Computed values

Hf2Co in Fd-3m by DFT (LDA) → volume 16.9 Å³/atom
BiRu2O6 in P-31m by DFT-r2SCAN → volume 12.8 Å³/atom
orthorhombic Bi2SiO5 in No. 36 by r2SCAN+rVV10 → volume 13.7 Å³/atom
VTi2O5 in No. 8 by r2SCAN+U → volume 11.6 Å³/atom
chalcopyrite InAgTe2 by r2SCAN+rVV10 → volume 33.5 Å³/atom; vs measured: volume = 33.02 Å³/atom (diffraction)
Al2PbO5 in No. 63 by DFT-r2SCAN → volume 11.6 Å³/atom
Cu3Li2NaAs2 in No. 166 by DFT-r2SCAN → volume 17.1 Å³/atom
Rh5BaP3 in No. 63 by DFT-r2SCAN → volume 16.4 Å³/atom
Zn4Cu2Ca9O14 in No. 12 by DFT-HSE06 → volume 13.5 Å³/atom
GaNa2H5 in No. 15 by r2SCAN+rVV10 → volume 12.3 Å³/atom
AuAsS in P21/c by vdW-DF3-opt2 → volume 22.8 Å³/atom
Hf3SiC in Cmcm by DFT-r2SCAN → volume 16.4 Å³/atom
Sr3Ir4Pb13 in Pm-3n by DFT-r2SCAN → volume 26.6 Å³/atom
V4CuLi3O12 in No. 5 by DFT-r2SCAN → volume 12.9 Å³/atom
MgCN2 in R-3m by DFT-r2SCAN → volume 10.9 Å³/atom
W2FeB2 in P4/mbm by DFT-r2SCAN → volume 10.5 Å³/atom
SrCa4P3O12F in No. 11 by DFT-r2SCAN → volume 12.8 Å³/atom
CeN in Fm-3m by DFT (LDA) → volume 15.2 Å³/atom; vs measured: volume = 15.73 Å³/atom (diffraction)
double perovskite MoMgBa2O6 by DFT-r2SCAN → volume 13.3 Å³/atom
Pd5Mn in No. 65 by DFT-r2SCAN → volume 14.9 Å³/atom
Cr3B4 in No. 71 by DFT-r2SCAN → volume 8.2 Å³/atom; vs measured: volume = 8.20 Å³/atom (diffraction)
CuAl2-type Mn2B by DFT-r2SCAN → volume 9.2 Å³/atom; vs measured: volume = 9.29 Å³/atom (diffraction)
V2CePbO8 in No. 119 by r2SCAN+U+rVV10 → volume 14.4 Å³/atom
Fe2Ba3O6 in No. 139 by r2SCAN+U → volume 15.6 Å³/atom
BiNiO5As in No. 2 by r2SCAN+U → volume 13.1 Å³/atom; vs measured: volume = 12.98 Å³/atom (diffraction)
HgAg2GeSe3S in No. 1 by r2SCAN+rVV10 → volume 24.6 Å³/atom
TiVCu in P4/nmm by DFT-r2SCAN → volume 14.0 Å³/atom
BiPd6Fe in No. 123 by DFT-r2SCAN → volume 15.8 Å³/atom
MoHfN2 in No. 194 by DFT-HSE06 → volume 10.7 Å³/atom
P4ON6 in No. 58 by DFT-HSE06 → volume 13.0 Å³/atom
TaHfSe4 in No. 12 by vdW-DF3-opt2 → volume 22.9 Å³/atom
ZrHfSeS5 in No. 6 by r2SCAN+rVV10 → volume 21.3 Å³/atom